Computed values

Crystal  Symmetry  System  Theory  Result  experiment
Mo3Ir  Pm-3n  Au substituting for Ir, 1 in 8  DFT (PBEsol)  lattice constant a 4.949 Å; mean distance between the dopant and its 12 nearest neighbours 2.791 Å; change in average atomic volume 0.432 %  -
diamond cubic Si  Fd-3m  -  DFT (PBE)  polycrystalline shear modulus in the Voigt-Reuss-Hill approximation 62.71 GPa; modulus of elasticity (Hill average) 152.4 GPa; c11 153.3 GPa; c12 56.86 GPa; c44 74.77 GPa; νH 0.215  shear modulus = 65 GPa (single crystal, approximate), Young's modulus = 160 GPa (300 K, nominal value), C11 = 166 GPa (diamond, ultrasonic wave propagation), C12 = 64 GPa (cubic, single crystal, 298 K), C44 = 79.6 GPa (cubic, single crystal, 298 K), Poisson's ratio = 0.27 (diamond, single crystal, 300 K)